Simulation summary

According to Boltzmann equation in PET-OMat, on a structure that the potential relaxed and DFT didn't, CrVMoO$_{7}$ (P$\bar{1}$, #2) (temperature: 300, grain: 50) has an average phonon linewidth-to-frequency ratio at 300 K from the Boltzmann transport equation with a machine-learned interatomic potential of 2.40 %, a relative coherence contribution to the lattice thermal conductivity at 300 K (BTE, machine-learned potential) of 13.03 %, a proportion of heat-carrying phonon scattering due to 4-phonon interactions at 300 K (Peierls-Boltzmann equation, machine-learning force field) of 19.4 % and a MFP below which phonons contribute 50% of κ$_{lat}$ at 300 K (ML potential, BTE) of 14.3 nm.

At the r²SCAN level, Sc2GaSn3 (I41/amd) shows a V/N of 22 Å3/atom.

At the Boltzmann equation in r2SCAN level, Ag$_{2}$CuSbS$_{4}$ (I$\bar{4}$2m, #121) shows a r2SCAN BTE coherent share of κ$_{lat}$ at 300 K of 15.00 % and a mean fractional phonon linewidth ⟨Γ/ω⟩ at T = 300 K from r²SCAN of 5.1 %.

According to r²SCAN, the (110) face of ordered GaAs$_{0.875}$P$_{0.125}$ (F$\bar{4}$3m, #216) has a surface energy of 0.7 J/m2.

According to r²SCAN, Pt3Cd2 (I4/mmm) has a rigidity modulus of 56 GPa and a tensile modulus of 152 GPa.

According to a photodiode's simulation (drift-diffusion, with HSE06's gap and carriers and r2SCAN+rVV10's spectrum), PbGe$_{3}$Se$_{4}$ (Pm, #6) (remark: for evenly absorbed light, since the calculation absorbs none) has a photodiode 3 dB bandwidth of 2.58 GHz and a saturation photocurrent per unit area of 955.4 A/cm².

According to HSE, Mg$_{2}$Si$_{5}$N$_{8}$ (Cc, #9) has a κ$_{lat}$ (a axis, 300 K, HSE06 BTE) of 11.53 W/m-K, a lattice thermal conductivity along the b axis at 300 K from the Boltzmann transport equation with HSE06 of 7.84 W/m-K, a κ$_{L}$,c (300 K, BTE, HSE06) of 13.57 W/m-K, a HSE06 BTE mean free path Λ$_{50}$ at 50% thermal conductivity accumulation at 300 K of 210.2 nm, an isotopically pure mean κ$_{L}$ at 300 K (HSE06, BTE) of 10.74 W/m-K and a relative contribution of four-phonon processes to the scattering of heat-carrying modes at 300 K, from the Boltzmann transport equation with HSE06 of 8.0 %.

At the the Boltzmann equation for a metal (r2SCAN, scaled by Ziman's formula, with PBEsol's spin-orbit correction) level, Na4HgIn3 (P-4m2) shows a phonon-limited resistivity at 77 K from the Ziman formula (r2SCAN, including any spin-orbit correction) of 6.34 micro-ohm cm.

Measurements on Ta5Si3 (I4/mcm) find a volume of 15.76 Å³/atom (diffraction). According to r²SCAN, α-pentatantalum trisilicide has a V/N of 16 Å3/atom.

Experimentally, ZnIn2Te4 (I-4) has a density of 5.83 g/cm³ (defect chalcopyrite). According to r²SCAN, ZnIn2Te4 (I-4) has a crystallographic density D$_{x}$ of 5.56 g/cm3, an energy relative to competing phases of -16 meV/atom and a cohesive energy E$_{c}$ of 2.70 eV per atom.

At the Boltzmann equation in r2SCAN, with As's mass set to 31 level, Mg$_{2}$AsN$_{3}$ (Cmc2$_{1}$, #36) (temperature: 300, mass of: As, mass: 31.0) shows a relative coherence contribution to the lattice thermal conductivity at 300 K (BTE, r2SCAN, one element's mass changed) of 0.68 %, a 4-phonon to total scattering rate ratio τ$_{4ph}$⁻¹/τ$_{tot}$⁻¹ for heat-carrying modes with one element's mass rescaled (phonon BTE, r2SCAN, 300 K) of 2.9 %, a phonon mean free path at 50% cumulative lattice thermal conductivity at 300 K (BTE, r2SCAN, one element's mass changed) of 123.3 nm, a lattice thermal conductivity along the a axis at 300 K from the Boltzmann transport equation in r2SCAN with the atomic mass of one element changed of 41.22 W/m-K, a b-direction κ$_{ph}$ at 300 K from the Peierls–Boltzmann equation at the r²SCAN level, with one element assigned a different atomic mass of 47.62 W/m-K and a lattice thermal conductivity along the c axis at 300 K (BTE, r2SCAN, one element's mass modified) of 53.92 W/m-K.

At the r²SCAN level, ScMoSi (P4/nmm, #129) shows a V/N of 17 Å3/atom.

According to HSE06+D3, magnesium hydroxide chloride (Mg(OH)Cl) (P6$_{3}$mc, #186) has a calculated E$_{gap}$ of 6.0 eV.

According to r²SCAN, ordered Cd$_{0.25}$Zn$_{0.75}$S (P$\bar{4}$3m, #215) has a largest principal value of the r2SCAN BTE lattice thermal conductivity tensor at 300 K of 14.98 W/m-K.

At the r²SCAN level, Fe$_{7}$Pd$_{6}$ (Pbam, #55) shows a total magnetic moment per atom of 1.7 μB/atom.

At the r²SCAN level, Zr2InC MAX phase (P63/mmc) shows an electrical resistivity at 300 K of 16 micro-ohm cm.

At the r2SCAN+rVV10 level, Y$_{2}$GeAs (R$\bar{3}$m, #166) shows a width of the energy window where the principal components of Re ε differ in sign of 0.00 eV, a chroma C* of 7, a lightness L* of 64, an a* (CIE 1976 L*a*b*) of 6, a CIELAB b* of 3 and a minimum plasma energy over polarizations of 2.61 eV.

At the HSE level, Mg3ZnSe4 (Pmn21) shows a total magnetic moment per atom of 0.0 μB/atom.

At the r²SCAN level, BeSiSb$_{2}$ (I$\bar{4}$2d, #122) shows a bulk modulus K of 62 GPa.

According to r²SCAN, the (106) face of AgZnGaS$_{3}$ (I$\bar{4}$2d, #122) has a surface energy of 0.5 J/m2.

At the perturbation theory (r2SCAN) level, CdZnSeS (R3m) shows a high-frequency dielectric constant used as input to AMSET of 6.1.

At the r²SCAN level, ordered Hf$_{0.25}$Zr$_{0.75}$O$_{2}$ (P1, #1) shows a bulk modulus K of 210 GPa.

At the DD-r2SCANH with spin-orbit coupling level, TiNbSbO$_{6}$ (Cc, #9) shows a calculated E$_{gap}$ of 3.9 eV.

At the r²SCAN level, La3Pd4Ge4 (Immm) shows a rigidity modulus of 32 GPa and a tensile modulus of 86 GPa.

At the r2SCAN+rVV10 level, Cs$_{6}$ScS$_{4}$ (P6$_{3}$mc, #186) shows a minimum plasma energy over polarizations of 0.10 eV, a ratio of the second-largest to the largest principal plasma energy of 0.09, a solar absorptivity of a planar surface of 88 %, a visible light transmittance of a film 10 nm thick of 94 %, a LSPR quality factor −ε′/ε″ (λ = 633 nm) of 0.00 and a R at 633 nm of 8 %.

According to strained cells' stresses (r2SCAN+rVV10), BeSnSb$_{2}$ (I$\bar{4}$2d, #122) has a longitudinal modulus C$_{L}$ as entered in AMSET of 100 GPa.

At the r²SCAN level, ZrCo$_{4}$Al (F$\bar{4}$3m, #216) shows an enthalpy of formation of -0.3 eV per atom.

According to r²SCAN, Zr4AuIn3 (P4/mmm) has a V/N of 21 Å3/atom.

At the Meep, on r2SCAN with the gap of HSE06 level, zircon gadolinium vanadate shows a wire-grid polarisation extinction ratio for 193 nm light of 28.9 dB and a transmission of the wire grid at 193 nm of 30 %.

According to r²SCAN, Sc$_{3}$Hf$_{2}$Pb$_{3}$ (P6$_{3}$/mcm, #193) has an enthalpy of formation of -0.4 eV per atom.

According to GGA-PBEsol, RuSi$_{2}$ (Cmce, #64) has a total magnetic moment per atom of 0.0 μB/atom.

At the r²SCAN level, A-site-ordered perovskite LaCu$_{3}$Fe$_{4}$O$_{12}$ shows a total magnetic moment per atom of 0.7 μB/atom.